Computed values

## Zn$_6$SeTe$_5$ in R3, no. 146
Stillinger-Weber (force field) results
bulk modulus K: 60 GPa

## Sn$_4$PbSi$_3$ in R3m, no. 160, on the lattice of Sn4GeSi3
hybrid DFT (HSE06) results
calculated E$_g$: 0.00 eV

## VWTaRu in F-43m, no. 216
DFT (r2SCAN) results
bulk modulus K: 260 GPa

## PdNi$_2$AgSn$_2$ in Cmmm, no. 65, +0.8% biaxial strain in the (100) plane
HSE12s results
electronic density of states near the Fermi level (within about 0.2 eV): 0.351 states/eV per atom
energy difference ΔE with respect to the unstrained lattice: 1.219 meV atom⁻¹
⟨σ$_∥$⟩ (tension positive): 0.942 GPa

## InAl$_2$P$_2$Sb in Cm, no. 8
PET-OMat-S (machine-learned potential) results
speed of sound (shear waves, polycrystal): 2.848 km/s
Debye temperature (elastic): 321.0 K

## LaLiZn$_2$Al in Imm2, no. 44, on the lattice of LaPdZn2Al
HSE12s results
calculated E$_g$: 0.00 eV

## RuSi in Pnma, on the lattice of NiSi
DFT (PBEsol) results
calculated E$_g$: 0.00 eV
expt.: unstrained RuSi (P213): band gap 0.31 eV (activated resistivity)

## InSbS$_4$ in I-4, no. 82
DD-r2SCANH results
calculated E$_g$: 3.39 eV